Computed values

MACE-MPA-0 (machine-learned potential) run on Ge3NiPt7Si5 (space group Pm, #6), biaxially strained by -2.4% in the (001) plane finished: volume = 15.1 Å³/atom
DFT-r2SCAN run on rock-salt indium monotelluride finished: volume = 30.2 Å³/atom; vs measured: volume 29.22 Å³/atom (diffraction)
DFT-PBEsol run on CoNiRu (space group Cm, #8) finished: volume = 11.5 Å³/atom
PET-OMat-S (machine-learned potential) run on CoFeSiZn (space group F-43m, #216), pressurized to 6 GPa finished: volume = 11.6 Å³/atom